Simulation summary

[DFT (PBEsol)] AgP2 (P21/c), +1% biaxial strain in the (001) plane: average volume per atom = 18.4 Å³ per atom; vs lab value: unstrained AgP2 (P21/c): volume = 18.76 Å³/atom (diffraction)
[DFT (PBE)] Ni12PbSn3 (P4/mmm): average volume per atom = 13.1 Å³ per atom
[r2SCAN meta-GGA] CoNi4Si10 (I4/m), -2% biaxial strain in the (001) plane: mean density of states in a window of roughly ±0.4 eV centred on E_F = 0.182 states/eV per atom, half-trace of the in-plane stress tensor (compression negative) = -4.973 GPa
[PW91] Al2AgCuCl8 (P-4, #81): conduction-band effective mass = 1.11 mₑ
[DFT (PBEsol)] hexagonal CdTe: average volume per atom = 33.9 Å³ per atom; vs lab value: CdTe (F-43m): volume = 34.01 Å³/atom (diffraction)
[DFT (PBEsol)] Ce2TiAlO6 (P4/mmm, #123): mean density of states in a window of roughly ±0.2 eV centred on E_F = 1.343 states/eV per atom, spin polarization around the Fermi energy = 97.59 %, max. atomic spin moment m_s = 1.120 Bohr magnetons
[MACE-MPA-0 (machine-learned potential)] Sc2GeSiO7 (Cm, #8): lowest optical phonon frequency at Γ (imaginary shown as negative) = 91.77 1/cm
[SCAN] Sr2RuSnO6 (P4/mmm) (remark: not the ground state): calculated energy band gap = 0.00 eV
[DFT-LDA] Sc5InN6 (C2/m, #12), (001)-plane biaxial strain: -0.5%: calculated minimum direct band gap = 0.893 eV
[EAM (force field)] B2 CoAl: longitudinal acoustic velocity (polycrystalline average) = 5.613 km/s, transverse sound velocity v_t of the polycrystalline aggregate = 2.358 km/s, Debye characteristic temperature from elastic data = 337.1 K; vs lab value: Debye temperature = 630 K (calorimetric, adiabatic low-temperature calorimetry)
[DFT (PBE)] B1 ErSb, biaxially strained by +2% in the (111) plane, cell otherwise fixed: average nearest-neighbor distance = 3.164 Å, shortest Sb nearest-neighbour distance = 3.164 Å, maximum distance from Sb to its first-shell neighbors = 3.164 Å
[PET-OMat-S (machine-learned potential)] ZrPtSi (F-43m, #216): formation energy per atom = -1.03 eV per atom
[DFT (PBE)] ZrMo2NbN4 (Cmmm, #65): average volume per atom = 10.9 Å³ per atom
[DFT (PBEsol)] Mg6ZnS7 (R-3m, #166), (0001)-plane biaxial strain: -2.25% (remark: doubtful): hole conductivity effective mass (directional harmonic mean) = 0.948 mₑ
[PET-OMat-S (machine-learned potential)] CaCoCl5 (C2/c, #15): formation energy per atom = -1.42 eV per atom
[DFT (PBEsol)] NaAgO4 (P2/m), on the lattice of NaLiO4: average nearest-neighbor distance = 1.629 Å, mean Ag-site bond distance (CN = 6) = 2.155 Å
[PET-OMat-S (machine-learned potential)] GaAl5P2Sb4 (Cm, #8), uniaxially strained by +4.5% along [010]: total energy per atom referenced to zero strain = 12.98 meV atom⁻¹, applied uniaxial stress (σ > 0 for tension) = 3.378 GPa
[MACE-MPA-0 (machine-learned potential)] Li2PbTiO4 (I-4m2, #119): average volume per atom = 12.9 Å³ per atom
[SCAN] Cu6AlSn (Pmm2, #25): mean density of states in a window of roughly ±0.2 eV centred on E_F = 0.266 states/eV per atom
[DFT (PBE)] Mg4Zn3O7 (Imm2, #44), (010)-plane biaxial strain: +1%: average volume per atom = 10.0 Å³ per atom
[DFT (PBEsol)] TiW3Al2C2 (P-6m2, #187): formation energy per atom = -0.26 eV per atom
[DFT (PBEsol)] thiospinel Co3S4: average volume per atom = 13.9 Å³ per atom; vs lab value: volume = 14.91 Å³/atom (diffraction)
[DFT (PBEsol)] SnWO5 (Pm), -2.4% uniaxial strain along [001] (remark: doubtful): hole conductivity effective mass (directional harmonic mean) = 2.040 mₑ
[DFT (PBE)] CsPbCl3 (Pm-3m, #221), with the lattice vectors of CsHgCl3: Poisson's ratio from the Hill-averaged bulk and shear moduli = 0.370; vs lab value: unstrained CsPbCl3 (cubic perovskite, Pm-3m): Poisson's ratio = 0.373 (323 K, Hill average of single-crystal constants, pulse ultrasonic elastic constants)
[DFT (PBEsol)] BaSrAl8 (Cmmm, #65): lowest optical phonon frequency at Γ (imaginary shown as negative) = 64.80 1/cm
[DFT (PBEsol)] HfZr3CN3 (Amm2, #38), uniaxially strained by -1.2% along [001]: average volume per atom = 11.8 Å³ per atom
[vdW-DF-cx] t-ZrO2, (001)-plane biaxial strain: -2%: average volume per atom = 10.9 Å³ per atom; vs lab value: unstrained ZrO2 (P42/nmc): volume = 11.16 Å³/atom (diffraction)
[PET-OMat-S (machine-learned potential)] Mg3SSe2 (I-4m2, #119) (remark: without LO-TO splitting): highest-frequency Γ mode without LO–TO splitting = 343 1/cm
[DFT (PBE)] MgW (Cmmm), -0.75% biaxial strain in the (001) plane: mean density of states in a window of roughly ±0.2 eV centred on E_F = 0.549 states/eV per atom, mean carrier speed at the Fermi energy = 5.251 10⁵ m/s, total energy per atom referenced to zero strain = 2.372 meV atom⁻¹, half-trace of the in-plane stress tensor (compression negative) = -2.997 GPa
[r²SCAN+rVV10] Sr2PbNbO6 (P4/mmm): formation energy per atom = -2.54 eV per atom
[r2SCAN meta-GGA] Ti2SiGe (C2/m), +5.4% shear strain between [001] and [010]: mean density of states in a window of roughly ±0.2 eV centred on E_F = 0.527 states/eV per atom, total energy per atom referenced to zero strain = 7.679 meV atom⁻¹, shear stress τ = 3.023 GPa
[DFT (PBEsol)] Ni3Sn2Sb2 (C2/m, #12), (100)-plane biaxial strain: +2%: length of lattice vector a = 11.94 Å, b = 4.099 Å, c-axis length = 5.416 Å, density = 8.603 g/cm^3, average nearest-neighbor distance = 2.600 Å, shortest Sb nearest-neighbour distance = 2.637 Å